DFT results

Q: What does PET-OMAD-S (machine-learned potential) give for In8Pb3 (#12) (remark: doubtful: it relaxed to a cell whose proportions differ from the given one's by over 8%)?
A: The bulk modulus is 41 GPa.

Q: What does rVV10 give for Br6CdNi2 (#162)?
A: The energy of formation is -0.80 eV/atom.

Q: What does r2SCAN+rVV10 give for At2Mn (#12)?
A: The hole mass (harmonic mean over directions) is 0.569 m_e and the largest spin moment on one atom is 4.634 μB.

Task: estimate the r2SCAN+D3(BJ) result for Mo2S8TiW (#44) (+0.8% uniaxial strain along [001]).
Answer: volume 18.2 Å³/atom

Q: What does SCAN give for In2Ni5Sn (#139)?
A: The density of states within about 0.2 eV of the Fermi level is 0.603 states/eV per atom.

Q: What does PET-OMat-S (machine-learned potential) give for NiO3Sr (#186)?
A: The bulk modulus is 76 GPa.

Task: estimate the MACE-MPA-0 (machine-learned potential) result for B6BiP3Sb2 (#156).
Answer: elastic constant C44 57.28 GPa, Poisson's ratio (Hill average) 0.320, longitudinal speed of sound in a polycrystal 6.309 km/s, transverse speed of sound in a polycrystal 3.245 km/s and elastic Debye temperature 435.0 K

Q: What does r2SCAN give for CHfNbSb (#164)?
A: The volume is 16.6 Å³/atom.

Task: estimate the PBEsol result for Co4Ni (Immm).
Answer: volume 10.4 Å³/atom

Q: What does PET-MAD-S 1.6 (machine-learned potential) give for CsMgPbRb (#40) (remark: without LO-TO splitting)?
A: The top optical phonon is 276 cm-1.

Task: estimate the PBEsol result for ordered Mg0.2Cd0.4Hg0.4Te (#44) (+3% biaxial strain in the (001) plane).
Answer: energy relative to the unstrained cell 6.815 meV/atom and mean in-plane stress, positive in tension 1.065 GPa

Q: What does r2SCAN+D3(BJ) give for BrCl3Cs2Sn (#107)?
A: The volume is 38.3 Å³/atom.

Q: What does PBEsol give for YInN2 (C2/m)?
A: The mean electron mass is 0.17 m_e.

Task: estimate the SOGGA11 result for M-type LuTaO4 (C2/c).
Answer: hole mass (harmonic mean over directions) 2.033 m_e

Task: estimate the HSE06+D3(BJ) result for C17H22B10 (P-1) (at 6 GPa).
Answer: mean electron mass 2.28 m_e

Q: What does HSE06 give for Sn (#63) (+3% biaxial strain in the (001) plane, other dimensions held)?
A: The computed smallest direct gap is 0.340 eV, the energy relative to the unstrained cell is 19.82 meV/atom and the mean in-plane stress, positive in tension is 2.595 GPa.
In the lab, unstrained Sn (α (gray tin), Fd-3m) shows a band gap of 0.0 eV (zero-gap).

Task: estimate the PBE0 result for ordered Cd0.5Hg0.5S0.5Se0.5 (#46).
Answer: computed band gap 1.52 eV

Q: What does vdW-DF3-opt2 give for CuNi4Ti (#216) (at 10 GPa)?
A: The computed band gap is 0.00 eV.

Q: What does PBEsol give for Ba2C6MgN6O6 (#148)?
A: The computed band gap is 4.18 eV.

Q: What does r2SCAN give for B19 VPt (Pmma)?
A: The lattice constant a is 4.381 Å, the lattice constant b is 2.683 Å, the lattice constant c is 4.781 Å, the density is 14.54 g/cm³, the mean distance to the nearest neighbour is 2.666 Å and the shortest distance from V to its first shell of neighbours is 2.666 Å.
When VPt (Pmma) is measured, a = 4.42 Å (on the paper's own axes).

Task: estimate the PBEsol result for FeGe2 (I4/mcm).
Answer: density of states within about 0.2 eV of the Fermi level 0.501 states/eV per atom, spin polarisation near the Fermi level -26.52 % and largest spin moment on one atom 1.164 μB
When it is measured, the ordered moment is 1.2 μB (for Fe).

Q: What does r2SCAN-L give for MgO3V (#148) (spins alternating (10-10) planes)?
A: The largest spin moment on one atom is 0.887 μB.

Task: estimate the SCAN0 result for Br2CuFeI2 (#1).
Answer: computed band gap 2.92 eV

Task: estimate the PET-OMat-S (machine-learned potential) result for ordered Cs0.5K0.5CaBi (#99) (remark: without LO-TO splitting).
Answer: top optical phonon 173 cm-1

Q: What does PBEsol give for Cd6Mo (#225)?
A: The bulk modulus is 87 GPa.

Task: estimate the r2SCAN result for Fe2N3NaSr2 (#15) (-4.5% uniaxial strain along [100]).
Answer: lattice constant a 6.210 Å, lattice constant b 11.50 Å, lattice constant c 7.213 Å, density 4.539 g/cm³, mean distance to the nearest neighbour 2.116 Å and shortest distance from Fe to its first shell of neighbours 1.861 Å

Task: estimate the PBEsol result for ordered Mg0.5Cd0.5S0.75Se0.25 (#166).
Answer: hole mass (harmonic mean over directions) 0.400 m_e

Q: What does r2SCAN+rVV10 give for Sc2Cu4SiGeC2 (Amm2)?
A: The energy of formation is -0.12 eV/atom.

Q: What does PBEsol give for Fe4GaSc5 (#123)?
A: The volume is 15.4 Å³/atom.

Q: What does r2SCAN give for zircon-type ScPO4 (I41/amd) (+0.8% uniaxial strain along [100])?
A: The energy relative to the unstrained cell is 0.411 meV/atom and the uniaxial stress, positive in tension is 2.060 GPa.

Q: What does TASK give for Kr (#229) (remark: doubtful)?
A: The hole mass (harmonic mean over directions) is 3.883 m_e.

Task: estimate the rev-vdW-DF2 result for Br4ORbV (#5).
Answer: computed band gap 0.78 eV